Simulation summary

| Crystal | Symmetry | Case | Functional | Remark | Calculated VBM–CBM gap [eV] | lab value |
|---|---|---|---|---|---|---|
| magnesium selenide MgSe₂ | Pnnm, orthorhombic | - | DFT-PBEsol | - | 1.00 | - |
| tialite (dialuminium titanium pentaoxide) | - | +2.4% uniaxial strain along [010], other dimensions held | B1WC | - | 4.53 | - |
| LaSi₂ (lanthanum disilicide) | P6/mmm, hexagonal | - | DFT-PBEsol | - | 0.00 | LaSi2 (tetragonal, I41/amd): band gap 0 eV (a metal, no gap) |
| Si₂GeP₄ | Imma, orthorhombic | - | r²SCAN+rVV10 | - | 0.00 | - |
| intermetallic LaCuGa₃ | Fmm2, orthorhombic | - | HISS | - | 0.00 | LaCuGa3 (I4mm): band gap 0 eV (a metal, no gap) |
| SnHfO3 | P21/m | on the lattice of PbHfO3 | MN15-L | - | 1.87 | - |
| ordered K₀.₅Na₁.₅CuAs | Pm, monoclinic | - | hybrid DFT (HSE06) | - | 1.20 | - |
| Au3AgZn4 | R-3m | +2.25% shear strain between [0001] and [11-20] | HSE03 | - | 0.00 | - |
| zinc hafnium oxide Zn₂HfO₄ | C2/m, monoclinic | +1% biaxial strain in the (010) plane | DD-RSH-CAM+SOC | - | 6.07 | - |
| B-divanadium pentoxide | C2/c, monoclinic | +1.5% biaxial strain in the (010) plane | hybrid DFT (HSE06) | - | 2.60 | unstrained V2O5 (layered bulk V2O5, Pmmn): optical gap 2.35 eV (optical measurement from earlier literature) |
| NaAgZnSnS₄ | I-4, tetragonal | - | r²SCAN+D3(BJ)+SOC | - | 1.37 | - |
| Hf₂SnS₄TeSe | Cm, monoclinic | +3.38% shear strain between [100] and [010] | HSE06+D3(BJ) | doubtful | 0.47 | - |
| LiGaSeS | I212121 | - | HISS+SOC | - | 4.19 | - |
| PdTeO₄ | C2/c, monoclinic | - | hybrid DFT (HSE06) | - | 2.10 | - |
| ordered GaSe₀.₅S₀.₅ | P3m1, trigonal | +0.5% uniaxial strain along [1-100] | HSE06+D3(BJ) | - | 1.95 | - |
| Y₄PAsBiSb | P2/m, monoclinic | - | hybrid DFT (HSE06) | - | 0.00 | - |